DFT results

tetragonal Bi5Sr8Br (space group I-4, no. 82) / r2SCAN+rVV10 / incompressibility: 31 GPa
Hf4SiC2 (space group Cmcm) / PBEsol / incompressibility: 186 GPa
SrBrCl (space group F-43m) / r2SCAN / incompressibility: 34 GPa
orthorhombic InNaS2 (space group Pna21, no. 33) / r2SCAN / incompressibility: 34 GPa
trigonal Al2Zn (space group P-3m1, no. 164) / r2SCAN+D4 / incompressibility: 94 GPa
marcasite-type RuAs2 / r2SCAN+rVV10 / incompressibility: 168 GPa
epsilon-Co (space group P4132, no. 213) / r2SCAN / incompressibility: 215 GPa [experimental value: Co (P63/mmc): bulk modulus 191 GPa]
tetragonal ZnPd2Ti (space group I4/mmm, no. 139) / r2SCAN / incompressibility: 173 GPa
orthorhombic Ga2Ru (space group Fddd, no. 70) / r2SCAN / incompressibility: 180 GPa
B2 PtSc / r2SCAN / incompressibility: 151 GPa
monoclinic CoS2C2N2 (space group C2/m, no. 12) / r2SCAN+U+rVV10 / incompressibility: 27 GPa
orthorhombic In2ZnAs2Se (space group Imm2, no. 44) / r2SCAN / incompressibility: 58 GPa
rhombohedral GaScZnO4 (space group R3m, no. 160) / r2SCAN+rVV10 / incompressibility: 189 GPa
Sr3ZnON2 (space group P4/mmm) / r2SCAN+rVV10 / incompressibility: 81 GPa
Pb3CdSe4 (space group R-3m) / r2SCAN / incompressibility: 56 GPa
triclinic HgCu2SiTe2Se2 (space group P1, no. 1) / r2SCAN / incompressibility: 58 GPa